First-principles data

DFT-HSE06 predicts that KBiS2 (space group P-3m1) has a calculated smallest direct gap of 2.458 eV. In experiments on KBiS2 (alloy, Fm-3m), the band gap is 1.23 eV (diffuse reflectance).